Calculated properties

Compound & Symmetry & Case & Functional & Remark & Theoretical band gap [eV] & lab value \\
\hline
Zr6CuP2 & P-62m & - & DFT-LDA & - & 0.00 & - \\
C$_{4}$H$_{4}$I$_{2}$ZnN$_{2}$ & Imma & external pressure of 6 GPa & TASK & - & 1.37 & - \\
W$_{2}$B & I4/mcm & external pressure of 6 GPa & HISS+SOC & - & 0.00 & W2B (I4/mcm) at ambient pressure: band gap = 0 eV (a metal, no gap) \\
ScGeIO$_{6}$ & P312 & - & M05 & doubtful: the cell's symmetry or starting geometry may have kept it from a lower structure & 3.69 & - \\
Sr$_{6}$SnSiO$_{2}$ & P4/mmm & fixed Ca$_{6}$SnSiO$_{2}$ cell & HSE06 hybrid DFT & - & 0.00 & - \\
MoH$_{3}$F$_{3}$ & R3m & external pressure of 12 GPa & GW (G0W0 from PBE) & - & 4.76 & - \\
Mg$_{2}$C & Fm$\bar{3}$m & -1.5% isotropic strain within the (001) plane & DFT (PBEsol) & - & 0.64 & - \\
YRu2GeSi & I4mm & - & DFT (PBEsol) & - & 0.00 & - \\
Mn2GeI6 & P-31m & - & SOGGA11-X & - & 5.09 & - \\
BaNb$_{3}$O$_{8}$ & P2$_{1}$/m & fixed BaV$_{3}$O$_{8}$ cell & BEEF-vdW & doubtful: a control may not isolate what it is meant to, or may not be quite as described & 0.00 & - \\
Fe2Te3 & R-3 & - & PBEsol+SOC & - & 0.00 & - \\
Zr$_{3}$S$_{2}$Te$_{2}$Se$_{2}$ & P1 & ordering with P1 symmetry, 40% of pairs unlike & DFT-LDA & - & 0.00 & - \\
NaHSe & P2$_{1}$/m & - & optB86b-vdW & - & 2.48 & - \\
linzhiite (FeSi$_{2}$) & - & - & WC & - & 0.00 & FeSi2 (Cmce): band gap = 0.87 eV (direct, optical absorption) \\
Ta5Nb3N6 & C2/m & - & HSE06 hybrid DFT & - & 0.00 & - \\
GeBi$_{2}$Se$_{2}$Te$_{2}$ & R$\bar{3}$m & - & HSE06 hybrid DFT & - & 0.00 & - \\
Pt$_{2}$Al & Pmma & -2% isotropic strain within the (100) plane & r2SCAN meta-GGA & - & 0.00 & - \\
Mg$_{2}$Mn$_{2}$S$_{3}$Se & Cm & - & r2SCAN meta-GGA & - & 2.11 & - \\
AuSi$_{2}$ & Pbca & [100]–[001] shear strain: +3% & SG4 & - & 0.00 & - \\
W & Fd-3m & +2.25% biaxial strain in the (001) plane, other dimensions held & MN12-SX & - & 0.00 & unstrained W (Im-3m): band gap = 0 eV (a metal, no gap) \\
cubic perovskite BaNbO3 & Pm-3m & +2% biaxial strain in the (110) plane & PBEsol+DMFT & - & 0.00 & - \\
AgTiTe$_{2}$ & Cm & - & HSE06 hybrid DFT & - & 0.00 & - \\
LaCdSbS & R$\bar{3}$m & fixed LaZnSbS cell & r2SCAN meta-GGA & - & 0.99 & - \\
As6S2Te7 & C2/m & - & DFT-LDA & - & 0.19 & - \\
Sb$_{2}$O$_{3}$ & P6$_{3}$mc & external pressure of 4 GPa & HSE06 hybrid DFT & - & 1.52 & Sb2O3 (Fd-3m) at ambient pressure: optical gap = 4.0 eV (roughly, for indirect transitions, at an unstated temperature, by optical measurements) \\
CoPdAu$_{2}$Sn$_{4}$ & C2/m & -0.8% isotropic strain within the (100) plane & DFT (PBEsol) & - & 0.00 & - \\
crystalline borazine (BNH$_{2}$) & - & external pressure of 1.5 GPa & non-SCC DFTB+LJ (tight binding) & - & 5.83 & - \\
C12H10Cl2HgN2O4 & P-1 & at 0.5 GPa & r²SCAN+D3(BJ) & - & 2.40 & - \\
MgMnMo$_{2}$O$_{8}$ & P2 & -0.5% isotropic strain within the (010) plane & HSE06 hybrid DFT & - & 2.47 & - \\
MgCd$_{3}$Po$_{4}$ & P$\bar{4}$3m & - & revM11 & - & 3.95 & - \\
In3AlSb2As2 & P3m1 & - & HSE06 hybrid DFT & - & 0.18 & - \\
SNF & P$\bar{4}$2$_{1}$c & external pressure of 1 GPa & HSE06+D3(BJ) & - & 4.79 & - \\